Calculated properties

## monoclinic NaOH [P21/m], -2% uniaxial strain along [100]
HSE06@PBE results
calculated direct gap Eg,dir: 4.633 eV

## rock-salt NaBr, (001) biaxial strain, ε = +4.5%
DFT (PBEsol) results
volume per atom: 28 Å3/atom
lab value: unstrained NaBr (Fm-3m): volume = 26.64 Å³/atom (diffraction)

## ordered Ge1.5Si1.5N4 [Pm, monoclinic]
PET-OMat-S (machine-learned potential) results
formation energy: -0.6 eV/atom

## Ge5SiC2 [R3m], -2% biaxial strain in the (0001) plane
DFT (PBEsol) results
unit-cell edge length a: 3.509 Å
lattice parameter c: 36.30 Å
volumetric mass density: 5.346 g/cc
average nearest-neighbor distance: 2.112 Å
shortest C–X distance (X in the first shell): 1.981 Å
longest center-to-vertex distance in the C coordination polyhedron: 2.113 Å

## ordered Ga0.5Al0.5 [Cmmm, orthorhombic]
DFT (PBEsol) results
calculated electronic band gap: 0.0 eV

## PtO [P42/mmc]
MACE-MPA-0 (machine-learned potential) results
remark: doubtful: it relaxed to a cell whose proportions differ from the given one's by over 8%
formation energy: -0.4 eV/atom
lab value: formation enthalpy = -71.2 kJ/mol (298 K)

## Si [Ia-3], -1% biaxial strain in the (001) plane
DFT-LDA results
remark: without LO-TO splitting
highest-frequency Γ mode without LO–TO splitting: 483 cm⁻¹
lab value: unstrained Si (diamond, Fd-3m): highest zone-centre phonon = 520.2 cm⁻¹ (single crystal, 298 K, Raman scattering)

## ordered Al0.5Ga0.5P [P3m1, trigonal]
DFT (PBE) results
C33: 172.3 GPa
C44: 39.24 GPa
Voigt-Reuss-Hill Poisson ratio ν_VRH: 0.249
empirically estimated Vickers hardness: 7.237 GPa
isotropic aggregate VP: 6.744 km s⁻¹
polycrystalline shear wave velocity: 3.897 km s⁻¹

## GaY5N6 [Amm2, orthorhombic]
DFT (PBEsol) results
volume per atom: 16 Å3/atom

## ScPb2AsS6 [Fm-3m]
optB86b-vdW results
calculated electronic band gap: 0.0 eV

## MgZn2O3 [Cm], +1% biaxial strain in the (001) plane
DFT (PBE) results
average electron effective mass: 0.22 m₀

## Ti3MoSi4 [Pm, monoclinic], [010] axis strained uniaxially by +3%
PET-MAD-S 1.6 (machine-learned potential) results
energy difference ΔE with respect to the unstrained lattice: 6.377 meV/atom
uniaxial stress σ (positive in tension): 4.695 GPa

## ordered Mg0.5Zn0.5O [R3m, rhombohedral], (0001) biaxial strain, ε = -1.6%
DFT (PBEsol) results
energy difference ΔE with respect to the unstrained lattice: 5.141 meV/atom
mean biaxial stress (tension positive): -4.210 GPa

## rock-salt TlCl [Fm-3m]
DFT (PBEsol) results
remark: without LO-TO splitting
highest-frequency Γ mode without LO–TO splitting: 77 cm⁻¹
lab value: TlCl (Pm-3m): zone-centre TO phonon = 64 cm⁻¹ (far-infrared spectroscopy)

## CsPbCl2Br [P4/mmm, tetragonal], -3% uniaxial deformation along [100], cell otherwise fixed
SevenNet-l3i5 (machine-learned potential) results
energy difference ΔE with respect to the unstrained lattice: 5.519 meV/atom
uniaxial stress σ (positive in tension): -1.571 GPa

## Janus SnSSe [P3m1]
DFT-LDA results
calculated electronic band gap: 0.6 eV
lab value: SnSSe (alloy, P-3m1): band gap = 1.59 eV (nanostructure, diffuse reflectance)

## CoAg [Amm2, orthorhombic]
DFT-LDA results
density of states within about 0.4 eV of the Fermi energy: 1.272 states/eV per atom
spin polarization ratio near the Fermi energy: -73.80 %
highest spin moment of any atom: 1.722 Bohr magnetons

## Gd5Ga3B [P63/mcm, hexagonal]
PBE+U results
volume per atom: 25 Å3/atom

## Mo3P [I-42m, tetragonal]
SCAN results
calculated electronic band gap: 0.0 eV
lab value: band gap = 0 eV (a metal, no gap)

## CsTlCl3 [Fm-3m]
DFT-LDA results
calculated electronic band gap: 0.9 eV
lab value: CsTlCl3 (perovskite): optical gap = 2.5 eV (approximate value)

## FeNiP [Pm, monoclinic], (010) biaxial strain, ε = -2%
DFT (PBEsol) results
magnetization M: 0.4 Bohr magnetons per atom

## 3R-WS2 [R3m], +2% biaxial strain in the (10-10) plane, other dimensions held
HSE06@PBE results
calculated electronic band gap: 1.5 eV
lab value: unstrained WS2 (3R, R3m): optical gap = 2.07 eV

## BePbSTe [R3m, rhombohedral], [11-20] axis strained uniaxially by +2.4%
rev-vdW-DF2 results
mean strain normal to the load axis: -1.022 %

## Sn2FeNbO6 [Pmm2, orthorhombic], +1.6% uniaxial deformation along [010], cell otherwise fixed
rev-vdW-DF2 results
magnetization M: 0.5 Bohr magnetons per atom